[RPBE] rock-salt rubidium hydride in Fm-3m, cubic: length of lattice vector a = 6.229 Å; vs observed: a = 6.037 Å (rock salt, X-ray diffraction)
[MS2] lacunar spinel AlV4S8 in F-43m, cubic: site-resolved spin magnetic moment of V = 1.52 μ_B
[revPBE+D3] stannite-type CZTSe: formation energy per atom = -0.27 eV atom⁻¹; vs observed: Cu2ZnSnSe4 (I-4): formation enthalpy = -391.91 kJ/mol (298 K, calorimetry from elements)
[SCAN] tetragonal barium molybdate: theoretical bandgap = 4.49 eV; vs observed: optical gap = 4.5 eV (scheelite, powder, ball-milled 5 h at 500 rpm, crystallite size 24 nm, UV-Vis absorption)
[revPBE+D3] orthorhombic tantalum(V) nitride: maximum phonon frequency at Γ with the non-analytical term correction = 947 1/cm
[revPBE+D3] RbCuZrSe3 in Cmcm: formation energy per atom = -1.10 eV atom⁻¹
[revTPSS] magnesia (MgO) in Fm-3m, cubic: volume = 9.4 A^3/atom; vs observed: volume = 9.34 Å³/atom (300 K, diffraction)
[PBE0] alpha-quartz-type gallium orthoarsenate in P3121, trigonal: bulk modulus B = 35 GPa
[revTPSS] Pd2HfGa in Fm-3m, cubic: length of lattice vector a = 6.338 Å
[r²SCANh] B3 aluminium phosphide (remark: without LO-TO splitting): maximum zone-center phonon frequency (no LO-TO splitting) = 443 1/cm; vs observed: zone-centre TO phonon = 54.6 meV (300 K)
[PET-OMat (a learned potential that was trained on PBE), at its own relaxed structure and not DFT's] Co2VGa in Fm-3m, cubic: formation energy per atom = -0.31 eV atom⁻¹; vs observed: formation enthalpy = -113 kJ/mol (at 298 K, by direct synthesis calorimetry)
[r²SCANh] orthorhombic praseodymium scandate: length of lattice vector a = 5.803 Å, unit-cell edge length b = 8.040 Å, c-axis lattice parameter = 5.609 Å; vs observed: a = 5.78, b = 8.024, c = 5.607 Å (orthorhombic perovskite, Pnma setting, powder X-ray diffraction, on the paper's own axes)